Computed values

HoAu2 (I4/mmm)
functional: vdW-DF2
volume: 23.2 Å³ per atom
observed: volume = 20.15 Å³/atom (diffraction)

Zn3P2S8 (P-4n2)
functional: revTPSS
volume: 21.5 Å³ per atom
observed: volume = 21.31 Å³/atom (diffraction)

AlN (F-43m)
functional: PBE+D3
volume: 10.4 Å³ per atom
observed: AlN (P63mc): volume = 10.43 Å³/atom (diffraction)

L21 Ni2ZrAl
functional: r2SCAN-L
volume: 14.2 Å³ per atom

Cs2Ag2TiS4 (P42/mcm)
functional: B3LYP
volume: 30.8 Å³ per atom
observed: volume = 27.35 Å³/atom (153 K, diffraction)

MoSi2-type Hf2Cu
functional: HSEsol
volume: 18.4 Å³ per atom
observed: volume = 18.64 Å³/atom (diffraction)

ilmenite-type NaBiO3
functional: revPBE+D3
volume: 14.5 Å³ per atom
observed: volume = 14.30 Å³/atom (diffraction)

Y5Pb3 (P63/mcm)
functional: vdW-DF2
volume: 31.4 Å³ per atom

rock salt NaF
functional: PET-OMATPES (a learned potential that was trained on r2SCAN), at its own relaxed structure and not DFT's
volume: 11.9 Å³ per atom
observed: volume = 12.49 Å³/atom (341 K, diffraction)

Ca10Ge16B6O51 (Pba2)
functional: optB86b-vdW
volume: 11.4 Å³ per atom

chalcopyrite ZnSiAs2
functional: PBE0
volume: 21.6 Å³ per atom

Pb (Fm-3m)
functional: HSE06+D3
volume: 28.7 Å³ per atom
observed: volume = 30.32 Å³/atom (diffraction)

L21 Pd2ZrAl
functional: vdW-DF2
volume: 18.0 Å³ per atom

rock salt ZrC
functional: vdW-DF3-opt2
volume: 12.9 Å³ per atom
observed: volume = 12.98 Å³/atom (298 K, diffraction)

HgIn2Te4 (I-42m)
functional: DFT-PBE
volume: 36.9 Å³ per atom
observed: HgIn2Te4 (I-4): volume = 33.81 Å³/atom (diffraction)

defect chalcopyrite ZnIn2Te4
functional: B3LYP
volume: 36.9 Å³ per atom

CaB6 (Pm-3m)
functional: HSEsol
volume: 10.0 Å³ per atom
observed: volume = 10.17 Å³/atom (diffraction)

EuWO4 (I41/a)
functional: DFT (LDA)
volume: 13.0 Å³ per atom

K2AgIn3Se6 (C2/c)
functional: optB86b-vdW
volume: 30.3 Å³ per atom
observed: volume = 29.69 Å³/atom (293 K, diffraction)

LaOs2 (P63/mmc)
functional: B3LYP
volume: 19.9 Å³ per atom
observed: LaOs2 (Fd-3m): volume = 19.29 Å³/atom (diffraction)

Sr2ZnSn2OS6 (P-421m)
functional: hybrid DFT (HSE06)
volume: 25.1 Å³ per atom

GdPd (Cmcm)
functional: LAK
volume: 24.4 Å³ per atom
observed: volume = 22.41 Å³/atom (diffraction)

type-IX clathrate Ba6Ge25
functional: PBE+D3
volume: 24.9 Å³ per atom

monoclinic SrCrO4
functional: DFT (r2SCAN)
volume: 14.3 Å³ per atom
observed: volume = 14.26 Å³/atom (diffraction)